compound  space group  case  lab value  method  remark  result
LaMnSi  P4/nmm  -  -  DFT (r2SCAN)  -  density 5.54 g/cm^3; formation energy with respect to competing phases -43 meV/atom; cohesion energy 4.55 eV/atom
SnS₂  Fdd2  -  -  r²SCAN+rVV10  -  volume per atom 30 Å3/atom
Ho2Pt2O7  Fd-3m  -  -  Boltzmann equation in r²SCAN  -  fraction of the phonon thermal conductivity carried by interband tunneling at 300 K (r2SCAN BTE) 2.00 %; highest-to-lowest directional ratio of lattice thermal conductivity κ_l at 300 K obtained by solving the BTE with r2SCAN force constants 1.00; lattice thermal conductivity along the least conductive direction at 300 K (r2SCAN) 17.19 W/m-K; mean relative spectral width of the phonon modes at 300 K from Boltzmann transport theory at the r²SCAN level 1.40 %; r2SCAN BTE lattice thermal conductivity at 300 K, averaged over x, y and z 17.19 W/m-K
Tb₇RhI₁₂  R3̄  -  -  hybrid DFT (HSE06)  -  volume per atom 39 Å3/atom
Sc₄Pt₃Al₁₆  P4/mmm  (001)-oriented surface  -  DFT (r2SCAN)  -  surface formation energy 1.2 J/m^2
Fe₂WO₆  P4₂/mnm  temperature: 300  -  Boltzmann equation in r²SCAN+U  without scattering by spins  average lattice thermal conductivity at 300 K (r2SCAN+U) 7.40 W/m-K; κ_lat along the lowest-conductivity axis (T = 300 K, BTE, r²SCAN+U) 6.82 W/m-K; ratio of κ_ph along the most conductive direction to that along the least conductive (300 K, Boltzmann equation, r²SCAN+U) 1.12
Fe₁₃Co₃  P4/mmm  -  -  DFT (r2SCAN)  -  site magnetic moment (max.) 2.84 Bohr magnetons; spontaneous magnetization 2.51 T; abs(P(E_F)) 48 %; FM stabilisation energy against the most favourable competing order 197 meV per magnetic atom
RbTaS5  P21/c  -  -  r²SCANh  without LO-TO splitting  highest phonon wavenumber at q = 0 (without LO–TO splitting) 534 1/cm
NbAu3  I4/mmm  -  -  r²SCAN+rVV10  -  plasma energy along the a direction 4.18 eV; unscreened plasma frequency along b 4.18 eV; plasma frequency along the c axis 4.05 eV; largest principal plasma frequency 4.18 eV
CaCN2  R-3m  -  volume = 14.54 Å³/atom (diffraction)  DFT (r2SCAN)  -  volume per atom 15 Å3/atom
SmSF  P4/nmm  -  band gap = 2.53 eV (optical absorption edge)  hybrid DFT (HSE06)  4f levels left out  calculated minimum direct band gap 2.13 eV
Sr₂MnRuO₆  I4/m  -  -  DFT (r2SCAN)  -  formation energy -2.3 eV/atom
Zr4Pt2N  Fd-3m  (100) surface  -  r²SCAN+rVV10  -  surface formation energy 2.4 J/m^2
Hf₂CuSi₄  Cmcm  (041)-oriented surface  -  r²SCAN+rVV10  -  surface formation energy 2.0 J/m^2
chalcopyrite AgGaSe₂  I4̄2d  -  bulk modulus = 54.8 GPa (chalcopyrite)  DFT (r2SCAN)  -  B_0 57 GPa
Re₂N  P6₃/mmc  -  -  DFT (r2SCAN)  -  shear modulus G 209 GPa; Young's modulus of elasticity 538 GPa
Fe₄Ni₁₅Ge  P4/mmm  -  -  DFT (r2SCAN)  -  shear modulus G 103 GPa; Young's modulus of elasticity 265 GPa
CuSn₂Te₃  R3m  NM calculation  -  r²SCAN+rVV10  -  volume per atom 29 Å3/atom
NaErTi2O6  Pmc21  -  -  r²SCAN+rVV10  -  d_h 14.6 pC/N; minimum principal converse piezoelectric coefficient d with the field along the polar axis -2.35 pC/N; highest piezoelectric charge constant in shear 43.7 pC/N; maximum thickness-shear mode (TSM) coupling k² 26.1 %
Ni3Mo2O8(TeO3)  C2/m  -  -  r²SCAN+U  -  formation energy -1.6 eV/atom
Rh₂Zn₃  P4/m  -  -  DFT (r2SCAN)  -  density 9.92 g/cm^3; formation energy with respect to competing phases 8 meV/atom; cohesion energy 3.50 eV/atom; density of states at the Fermi level 0.22 per eV per atom
PbBrCl  Pnma  -  -  AMSET without the carriers' screening of phonons (r²SCAN's bands fitted to HSE06's, with spin-orbit coupling)  -  POP share of the total hole scattering rate at 900 K (pure crystal) 99 %; ratio of the maximum p-type power factor along the best axis to the worst-axis power factor at the same carrier concentration (AMSET, 900 K) 2.6; (S²σ)_max for hole doping along the highest-PF axis (AMSET, T = 900 K) 1.9 μW/(cm K²); electrical conductivity σ computed with AMSET for 10¹⁹ cm⁻³ hole doping at 900 K 1 S/cm; hole drift mobility μ computed using AMSET at a carrier density of 10¹⁹ cm⁻³ and 900 K 0.0 cm²/Vs
Bi₂Sn₂Te₅  P3̄m1  -  -  hybrid DFT (HSE06)  -  calculated E_g 0.8 eV
X2-Sc2SiO5  C2/c  -  refractive index = 1.86 (monoclinic C2/c, single crystal, greatest principal value)  r²SCAN, of the electrons alone, at long wavelengths  -  optical anisotropy Δn 0.030; n 1.903